DFT results

Crystal  Space group  System  lab value  Functional  Remark  Result
NiLaO<sub>2</sub>  P4/mmm, no. 123  -  -  r²SCAN+rVV10  -  magnetic moment per atom 0.2 μB per atom
La2AuAg3  Pmm2  -  -  r2SCAN meta-GGA  -  lattice parameter a 3.758 Å; b lattice parameter 4.778 Å; c 8.249 Å; crystallographic density D<sub>x</sub> 8.950 g/cm^3; average nearest-neighbor distance 2.922 Å; mean separation ⟨d⟩ between silver and its 3 closest neighbors 2.748 Å
Pb<sub>4</sub>SSe<sub>2</sub>Te  P4/mmm, no. 123  biaxially strained by -0.5% in the (001) plane  -  DFT-LDA  -  atomic volume 27 Å³/atom
GaNiY  P6<sub>3</sub>/mmc, no. 194  -  -  DFT (PBEsol)  -  C<sub>44</sub> 44.62 GPa; Poisson's ratio (Voigt–Reuss–Hill average) 0.352; longitudinal acoustic velocity (polycrystalline average) 4.515 km s⁻¹; speed of sound (shear waves, polycrystal) 2.158 km s⁻¹; Debye temperature from elastic constants 276.2 K
Hf<sub>2</sub>GeS<sub>4</sub>Se<sub>2</sub>  Cm, no. 8  -1.5% uniaxial deformation along [010]  -  r²SCAN+D3(BJ)  without LO-TO splitting  highest-frequency Γ mode without LO–TO splitting 363 cm⁻¹
CoHfGe<sub>2</sub>  P4/nmm, no. 129  biaxially strained by +3% in the (110) plane  -  DFT (PBEsol)  -  atomic volume 16 Å³/atom
AlZnNi  P4<sub>2</sub>/mmc, no. 131  -  -  SevenNet-0 (machine-learned potential)  -  compression modulus 105 GPa
Na₂YScSeS₃  Pm  -  -  r2SCAN meta-GGA  -  lattice parameter a 6.776 Å; b lattice parameter 3.912 Å; c 7.056 Å; crystallographic density D<sub>x</sub> 3.333 g/cm^3; average nearest-neighbor distance 2.715 Å; β angle of the conventional unit cell 109.0 degrees
Bi<sub>2</sub>SrS<sub>4</sub>  Cmcm, no. 63  -  -  DFT-LDA  doubtful  hole effective mass (harmonic mean over directions) 0.346 m₀
Co<sub>2</sub>MoTa  Cmmm, no. 65  -  -  DFT (PBEsol)  -  electronic density of states near the Fermi level (within about 0.2 eV) 0.941 states/eV per atom; average Fermi velocity 4.015 10⁵ m/s; VRH shear modulus G 84.39 GPa; VRH-averaged elastic modulus E 228.5 GPa; directionally averaged bare plasma frequency 6.351 eV; product of resistivity and electron mean free path, averaged over directions 6.064 10⁻¹⁶ Ω m²
ZnHg<sub>2</sub>Sn<sub>2</sub>S<sub>5</sub>  R3m, no. 160  -  -  DFT-LDA  doubtful: it includes the strain energy of another functional's geometry  formation energy from the elements -0.3 eV atom⁻¹
Bi<sub>5</sub>Al<sub>2</sub>Ga<sub>3</sub>  I-4m2, no. 119  -  -  vdW-DF2  -  electronic density of states near the Fermi level (within about 0.2 eV) 0.155 states/eV per atom
VRuPdAu  Pmmm  -  -  WC  doubtful  electronic density of states near the Fermi level (within about 0.2 eV) 0.893 states/eV per atom; average Fermi velocity 2.853 10⁵ m/s; spin polarization near the Fermi level 55.95 %; max. atomic spin moment m<sub>s</sub> 1.000 μB
Ga<sub>3</sub>BP<sub>3</sub>As  Amm2, no. 38  -  -  r2SCAN meta-GGA  -  atomic volume 19 Å³/atom
In<sub>2</sub>Se<sub>5</sub>S  P1, no. 1  +1% uniaxial deformation along [001]  -  rVV10  -  energy relative to the unstrained structure 0.260 meV atom⁻¹; applied uniaxial stress (σ > 0 for tension) 0.292 GPa
HgCdMgS<sub>3</sub>  P-4m2, no. 115  -  -  DFT (PBEsol)  -  average electron effective mass 0.13 m₀
InAuNiSn  P3m1  -0.75% biaxial strain in the (11-20) plane  -  optB88-vdW  doubtful  energy relative to the unstrained structure 0.838 meV atom⁻¹
ThCr2Si2-type Co<sub>2</sub>SrSi<sub>2</sub>  -  -  -  r²SCAN-L  -  theoretical E<sub>g</sub> 0.0 eV
MgZnIn4O8  F-43m  -  -  r²SCANh+SOC  -  theoretical E<sub>g</sub> 3.1 eV
A15 GaV<sub>3</sub>  Pm-3n, no. 223  biaxially strained by -3% in the (001) plane  -  r2SCAN meta-GGA  -  atomic volume 13 Å³/atom
InAl4AsSb4  R3m  -  -  HSE06 hybrid DFT  -  theoretical minimum direct energy gap 0.548 eV
GaZn<sub>2</sub>AuLa  I-4m2, no. 119  -  -  SevenNet-l3i5 (machine-learned potential)  -  VRH shear modulus G 18.11 GPa; VRH-averaged elastic modulus E 50.53 GPa; C<sub>11</sub> 102.4 GPa; C<sub>12</sub> 58.63 GPa; C<sub>13</sub> 74.63 GPa; C<sub>33</sub> 103.9 GPa
Na<sub>6</sub>K<sub>3</sub>As<sub>2</sub>P  Immm, no. 71  -  -  HSE06 hybrid DFT  without LO-TO splitting  highest-frequency Γ mode without LO–TO splitting 207 cm⁻¹
IrCsTe<sub>2</sub>  R-3m, no. 166  +1.5% uniaxial deformation along [0001]  -  MVS  -  theoretical E<sub>g</sub> 1.7 eV
HgAg<sub>2</sub>SiS<sub>4</sub>  Pmn2<sub>1</sub>, no. 31  -  -  DFT (PBEsol)  doubtful  average high-frequency dielectric constant 7.997; long-wavelength index of refraction (isotropic average) 2.828
Y2TeSe  P4mm  -  -  OFR2  -  electronic density of states near the Fermi level (within about 0.2 eV) 0.472 states/eV per atom; average Fermi velocity 5.426 10⁵ m/s
Y<sub>2</sub>CS  P6<sub>3</sub>/mmc, no. 194  -  -  mBEEF  -  formation energy from the elements -1.5 eV atom⁻¹
hexagonal ZnSe  -  -  ZnSe (zinc blende, F-43m): highest zone-centre phonon 205 cm⁻¹ (powder, 300 K, Raman scattering)  r2SCAN meta-GGA  without LO-TO splitting  highest-frequency Γ mode without LO–TO splitting 214 cm⁻¹
Sr<sub>2</sub>N<sub>2</sub>Cl  C2/c, no. 15  -  -  PET-OMAD-S (machine-learned potential)  -  atomic volume 19 Å³/atom
orthorhombic SiS<sub>2</sub>  Ibam, no. 72  +3% uniaxial deformation along [100]  -  optPBE-vdW  -  lowest zone-center optical phonon frequency (negative if imaginary) 70.73 cm⁻¹
Al<sub>3</sub>Nb<sub>3</sub>Si<sub>2</sub>C<sub>4</sub>  P-3m1, no. 164  -  -  HSE06 hybrid DFT  -  atomic volume 12 Å³/atom
VWNb<sub>2</sub>C<sub>4</sub>  P3m1, no. 156  -  -  PET-OMat-S (machine-learned potential)  without LO-TO splitting  highest-frequency Γ mode without LO–TO splitting 710 cm⁻¹